DFT results

With PBE+D3(BJ), we obtain for In2SeS (space group P3m1) a volume of 28 Å³/atom.

Calculations on GaIn3Se3S (space group P3m1) with PBE+D3(BJ) yield a volume of 27 Å³/atom.

With GGA-PBE, we obtain for CuNiY (space group Imma) a volume of 16 Å³/atom.

Calculations on ZrCrN2 (space group P4/mmm) with r²SCAN yield a volume of 11 Å³/atom.

Calculations on AlSc2As3 (space group P-6m2) with GGA-PBEsol yield a volume of 20 Å³/atom.

With MACE-MPA-0 (machine-learned potential), we obtain for alpha-NiS (space group P6_3/mmc) (+3.6% biaxial strain parallel to (0001)) a volume of 14 Å³/atom. Experimentally, unstrained NiS (P63/mmc) has a volume of 13.71 Å³/atom (300 K, diffraction).

With GGA-PBE, we obtain for PbInSi (space group P6_3/mmc) (P = 0.5 GPa) a volume of 25 Å³/atom.

Calculations on Sr2OCl2 (space group Cmmm) (P = 1.5 GPa) with PET-OMAD-S (machine-learned potential) yield a volume of 22 Å³/atom.

Calculations on Ni2CoPtSi4 (space group Pm) (+0.8% strain applied along the [010] axis) with PET-OMAD-S (machine-learned potential) yield a volume of 12 Å³/atom.

With PET-MAD-S 1.6 (machine-learned potential), we obtain for SnGeSe2 (space group R-3m) a volume of 25 Å³/atom.

Calculations on Fe2P (space group P4/nmm) with GGA-PBE yield a volume of 11 Å³/atom. When Fe2P (P-62m) is measured, the volume is 11.42 Å³/atom (85 K, diffraction).

Calculations on ZnMgO2 (space group R-3m) with rigid-ion Morse (force field) yield a volume of 9 Å³/atom.

Calculations on Nb5Ge3 (space group I4/mcm) (+2% biaxial strain parallel to (001)) with MACE-MPA-0 (machine-learned potential) yield a volume of 17 Å³/atom.

With rVV10, we obtain for LiPt3 (space group Pm-3m) a volume of 15 Å³/atom.

Calculations on InSc6N7 (space group R-3m) (+1.5% strain applied along the [11-20] axis) with PET-OMat-S (machine-learned potential) yield a volume of 12 Å³/atom.

With GGA-PBE, we obtain for GaIn7P4As4 (space group Pmm2) (-0.8% biaxial strain parallel to (001)) a volume of 27 Å³/atom.